ZnNi2Sc2 [Immm] by PBEsol → longitudinal speed of sound in a polycrystal 5.493 km/s, transverse speed of sound in a polycrystal 2.771 km/s, elastic Debye temperature 372.3 K
Ru2TiGe [Fm-3m] by PET-OMAD-S (machine-learned potential) → longitudinal speed of sound in a polycrystal 6.327 km/s, transverse speed of sound in a polycrystal 3.581 km/s, elastic Debye temperature 497.3 K; vs expt.: Debye temperature 487 K (polycrystal, calorimetric, low-temperature heat capacity)
Zn2SiGePAs3 [P1] by PBEsol → longitudinal speed of sound in a polycrystal 5.309 km/s, transverse speed of sound in a polycrystal 3.055 km/s, elastic Debye temperature 365.4 K
Yb6LuScO2 [Fm-3m] by MACE-MPA-0 (machine-learned potential) → longitudinal speed of sound in a polycrystal 2.712 km/s, transverse speed of sound in a polycrystal 1.298 km/s, elastic Debye temperature 148.4 K